Formula, Space group, System, Theory, Remark, Result, experimental value
MoGeO2, C2/m, -3% biaxial (010) strain at constant perpendicular cell length, HSE06 hybrid DFT, -, calculated Eg 0.0 eV, -
BaCaSnO4, Cmcm, -, r2SCAN meta-GGA, doubtful, hole eff. mass (directional harmonic avg.) 1.601 mₑ, -
Nb5Mo, Cmmm, -, r2SCAN meta-GGA, -, a-axis length 3.273 Å; b 13.65 Å; c 4.718 Å; crystallographic density Dx 8.833 g/cc; mean nearest-neighbour distance 2.764 Å; mean interatomic distance between niobium and its 8 nearest neighbouring atoms 2.844 Å, -
Cd2HgSTe2, I-4m2, -, PET-OMAD-S+D3(BJ) (machine-learned potential), -, mean atomic volume 30 A^3/atom, -
NaSr2LaSe4, P2/m, -, vdW-DF, -, mean atomic volume 31 A^3/atom, -
MgTiCu2Ga2, P-3m1, -, DFT (PBEsol), -, enthalpy of formation -0.3 eV/atom, -
CuGa2AsSeS, C2221, -, HISS, -, calculated Eg 1.6 eV, -
Nb4C2SeSTe2, Cm, biaxially strained by +1.5% in the (100) plane, optPBE-vdW, -, density of states within about 0.2 eV of the Fermi energy 0.196 states/eV per atom, -
Y2Ag3, I4/mmm, -, r2SCAN meta-GGA, -, density of states within about 0.2 eV of the Fermi energy 0.612 states/eV per atom; free-carrier plasma energy averaged over all directions 4.287 eV; unscreened plasma energy in the basal plane 4.389 eV; ωp ∥ c 4.076 eV; direction-averaged resistivity scaling figure of merit (ρ0λ) 14.33 10⁻¹⁶ Ω m²; in-plane ρλ product 14.02 10⁻¹⁶ Ω m², -
Co4Ni4AsP3, I4mm, -, PET-OMAD-S (machine-learned potential), -, mean atomic volume 11 A^3/atom, -
Mn2CoZn, P4mm, at 10 GPa, r2SCAN meta-GGA, without LO-TO splitting, highest Γ-point phonon frequency 306 1/cm, -
MgZn3Se2Te2, P3m1, at 6 GPa, HSE06 hybrid DFT, -, calculated Eg 1.9 eV, -
Al2In2P2AsSb, P1, -, PBEsol+D3, -, hole eff. mass (directional harmonic avg.) 0.158 mₑ, -
CuO, P42/mmc, +2.4% uniaxial strain along [001], r2SCAN meta-GGA, -, mean atomic volume 11 A^3/atom, unstrained CuO (C2/c): volume = 9.85 Å³/atom (diffraction)
NbMoAg2Al4, P-4m2, -, PET-OMat-S (machine-learned potential), -, elastic stiffness constant C44 57.91 GPa; VRH Poisson's ratio 0.310, -
ScRhNiLi, F-43m, -, HSEsol, -, calculated Eg 0.0 eV, -